Calculated properties

According to PBE+U, FeNiGeO4 (space group Pnma, orthorhombic) has a cell parameter a of 10.62 Å, a cell length b of 6.157 Å and a cell parameter along the c axis of 4.948 Å. According to PBEsol, CoMn (space group Pmmn, orthorhombic) has a N(E) within ~0.2 eV of E_F of 1.528 states/eV per atom. At the PBE level, TiMoCo (space group Amm2, orthorhombic) shows a cell parameter a of 8.007 Å, a cell length b of 5.007 Å and a cell parameter along the c axis of 8.719 Å. At the PBE level, NaCl (space group P6_3/mmc, hexagonal) (initial space group P-62m) shows a density of 2.064 g/cc, an average nearest-neighbour interatomic distance of 2.871 Å, a cell parameter a of 3.918 Å, a cell parameter along the c axis of 7.076 Å and a minimum Na–neighbor distance d_min of 2.871 Å. Experimentally, NaCl (Fm-3m) has a density of 2.16 g/cm³ (300 K). At the PBEsol level, Heusler Rh2CuSn (space group Fm-3m) (+1.2% biaxial strain in the (001) plane) shows a calculated VBM–CBM gap of 0.00 eV. At the MACE-MPA-0 (machine-learned potential) level, NiCo3Si4 (space group R3, rhombohedral) shows an E_f of -0.58 eV/atom. At the PW91 level, Hf2P (space group P-62m) (+3% biaxial strain in the (0001) plane) shows a calculated VBM–CBM gap of 0.00 eV. According to PBE+D3(BJ), BiSbSeTe2 (space group P2_1/m, monoclinic) (uniaxial strain ε = -1.2% along [100]) has an atomic volume of 30.6 Å^3/atom. At the rSCAN level, 4H-Ge shows a calculated VBM–CBM gap of 0.23 eV. At the HSE06@PBE level, SnZnO2 (space group P4mm, tetragonal) shows a calculated minimum direct band gap of 2.585 eV. At the PBEsol level, MoGeSi (space group Pnma) (-1.2% biaxial strain in the (001) plane) shows an atomic volume of 14.5 Å^3/atom. At the BLYP level, a two-dimensional (2D) nanosheet of VSSe (remark: without LO-TO splitting) shows a highest optical phonon frequency at Γ of 374 1/cm. According to rev-vdW-DF2, Al2NP (space group P-6m2, hexagonal) has a cell parameter a of 3.615 Å, a cell parameter along the c axis of 7.173 Å, a density of 2.024 g/cc and an average nearest-neighbour interatomic distance of 2.087 Å. At the RPBE level, SnGe (space group R3m, rhombohedral) (+3% biaxial strain parallel to (0001)) shows a N(E) within ~0.2 eV of E_F of 0.166 states/eV per atom. According to rev-vdW-DF2, TiSiC2 (space group P3m1) (remark: doubtful) has a m_e* of 0.92 m₀. According to LDA (VWN), khatyrkite (Al2Cu) has a N(E) within ~0.2 eV of E_F of 0.348 states/eV per atom. At the HSE06@PBE level, CuPt-ordered InAlP2 (space group R3m, rhombohedral) ((0001) biaxial strain, ε_∥ = -4.5%, ε_⊥ = 0) shows a calculated minimum direct band gap of 2.401 eV. Experimentally, Al0.5In0.5P (alloy, F-43m) has a smallest direct gap of 2.69 eV (film, 5 K). According to SCAN, Au6SbAsO8 (space group P23) (on the lattice of Ag6SbAsO8) has a N(E) within ~0.4 eV of E_F of 0.409 states/eV per atom. At the PBE level, GaAlAsSb (space group P3m1, trigonal) (uniaxial strain ε = +0.8% along [0001]) shows a cell parameter a of 4.205 Å, a cell parameter along the c axis of 7.006 Å, a density of 4.541 g/cc, an average nearest-neighbour interatomic distance of 2.551 Å, a minimum first-shell distance around Sb of 2.629 Å and a longest Sb bond length in the first coordination shell of 2.717 Å. According to PBE, cubic PbZrO3 (space group Pm-3m, cubic) has a polycrystalline longitudinal sound velocity of 5.764 km s⁻¹, an aggregate shear-wave velocity V_S of 3.154 km s⁻¹ and an elastic Debye temperature θ_D of 427.9 K. At the GFN1-xTB (tight binding) level, InGa4AlAs6 (space group Cm, monoclinic) (remark: without LO-TO splitting) shows a highest optical phonon frequency at Γ of 314 1/cm. At the GFN1-xTB (tight binding) level, fluorite TiO2 (space group Fm-3m, cubic) shows a calculated minimum direct band gap of 0.562 eV. As measured, TiO2 (anatase, I41/amd) has a smallest direct gap of 3.5 eV. According to PBEsol, TiTaC2 (space group P4/mmm, tetragonal) (uniaxial strain ε = +2% along [100]) has a lowest zone-center optical phonon frequency (negative if imaginary) of 237.3 1/cm. At the revTPSS level, ZnPb (space group P-6m2, hexagonal) shows a calculated VBM–CBM gap of 0.00 eV. According to r2SCAN, YInB2N4 (space group Cm, monoclinic) has an atomic volume of 12.4 Å^3/atom. At the PET-OMat-S+D3(BJ) (machine-learned potential) level, MgGeN2 (space group R-3m) shows a Hill shear modulus of 154.8 GPa, an isotropic Young's modulus in the Voigt–Reuss–Hill (VRH) scheme of 360.8 GPa, a C11 of 439.2 GPa, a C12 of 97.75 GPa, a C13 of 27.56 GPa and a C33 of 435.1 GPa. At the PBE level, LaVSb3 (space group Pbcm, orthorhombic) shows an E_f of -0.59 eV/atom. At the GFN1-xTB (tight binding) level, Ga5P4As (space group I-4m2, tetragonal) (remark: without LO-TO splitting) shows a highest optical phonon frequency at Γ of 341 1/cm. According to PBEsol, Ru2Ga (space group Cmmm) has a N(E) within ~0.4 eV of E_F of 1.002 states/eV per atom. According to PBE, AgSbSe2 (space group P3m1) has an atomic volume of 31.1 Å^3/atom. At the PBEsol level, Ta2NbC3 (space group P-62m) (at 4 GPa) shows a cell parameter a of 5.220 Å, a cell parameter along the c axis of 2.987 Å, a density of 11.56 g/cc, an average nearest-neighbour interatomic distance of 2.149 Å and an average distance from the C site to its 5 nearest neighbors of 2.166 Å. According to optB88-vdW, MoReTe4 (space group Cm, monoclinic) (remark: doubtful: it relaxed to a cell whose proportions differ from the given one's by over 8%) has a N(E) within ~0.2 eV of E_F of 0.557 states/eV per atom.